Calculated properties

When SrMg2N2 in P-3m1 (+1% biaxial strain in the (0001) plane) is calculated with HSE06, the calculated bandgap energy is 2.79 eV.
When YWN3 in Pm is calculated with HSE06, the calculated bandgap energy is 1.50 eV.
When Sc2BiSbSe4Te2 in Cm is calculated with HSE06+D3(BJ), the calculated bandgap energy is 0.88 eV.
We ran AK13 on Ga5P3As2 in Cm (at 2 GPa) and found that its calculated bandgap energy is 2.21 eV. Experiment gives GaAs0.4P0.6 (alloy, F-43m) at ambient pressure a band gap of 2.1 eV (300 K).
When HfZr2Pt3In3 in Amm2 is calculated with r2SCAN, the calculated bandgap energy is 0.00 eV.
We ran HISS on ZnC2N2S2 in C2/m and found that its calculated bandgap energy is 4.95 eV.
When NiCu2Zn in Fm-3m is calculated with HSE06, the calculated bandgap energy is 0.00 eV.
When Ba2Tl2O5 in Ima2 (+2.4% biaxial strain in the (001) plane, other dimensions held) is calculated with B1WC, the calculated bandgap energy is 0.00 eV.
We ran PBEsol on Cd3MgS3Se in P3m1 and found that its calculated bandgap energy is 1.03 eV.
When Ca2Pb3O8 in C2/m (at 5 GPa) is calculated with HSE06, the calculated bandgap energy is 2.68 eV.
When LaInSb2Te6 in Imm2 is calculated with HSE06, the calculated bandgap energy is 0.00 eV.
We ran DSH on In2Sb2S3Se3 in R3m (-1% biaxial strain in the (0001) plane) and found that its calculated bandgap energy is 1.29 eV.